{"formula": "BeCu4Li6S20Si5Zn4", "sg": "#82", "xc": "DFT (r2SCAN)", "shear modulus of elasticity [GPa]": 31, "Young modulus [GPa]": 79}
{"formula": "SiTc2Ti (331) surface", "sg": "#225", "xc": "DFT (r2SCAN)", "E_surf [J m⁻²]": 2.50}
{"formula": "NaLa2Sb2TeSeI", "sg": "P4/nmm", "case": "(001) surface", "xc": "r2SCAN+rVV10", "WF [eV]": 4.04}
{"formula": "Cs4Bi2O5", "sg": "P-1", "xc": "r2SCAN+rVV10", "compression modulus [GPa]": 27}
{"formula": "Cu2O(SeO3)", "sg": "P213", "xc": "r2SCAN+U, with faces that a learned potential relaxed and DFT didn't", "5 nm particle formation energy from slabs optimized with a machine learning potential rather than DFT [eV/atom]": -0.782}
{"formula": "La6Rh5 (123) surface", "sg": "#58", "xc": "DFT (r2SCAN)", "WF [eV]": 2.94}
{"formula": "Ag2CsSSe3V", "sg": "#1", "xc": "DFT (r2SCAN)", "E_f [eV/atom]": -0.77}
{"formula": "Ga3GeS4", "sg": "P3m1", "xc": "DFT (r2SCAN)", "shear modulus of elasticity [GPa]": 8, "Young modulus [GPa]": 21}
{"formula": "orthorhombic copper(II) telluride", "xc": "r2SCAN+D4", "E_f [eV/atom]": -0.06, "measured": "formation enthalpy = -23.19 kJ/mol (powder, 298 K, high-speed emf)"}
{"formula": "La2NS", "sg": "#194", "xc": "DFT (r2SCAN)", "E_f [eV/atom]": -1.95}
{"formula": "C3Hf4Pb2 (0001) surface", "sg": "#187", "xc": "DFT (r2SCAN)", "remark": "on the first side of (0001), next to Pb", "r2SCAN E_act for surface dissociation of H2 (gas-phase initial state) [eV]": 1.62, "final-state energy for H2 dissociation onto adjacent sites (r2SCAN) [eV]": 1.15, "ETS for H2 dissociation in r2SCAN [eV]": 1.62}
{"formula": "B15Cu16InS32", "sg": "#81", "xc": "B3LYP", "magnetic moment [μB/atom]": 0.00}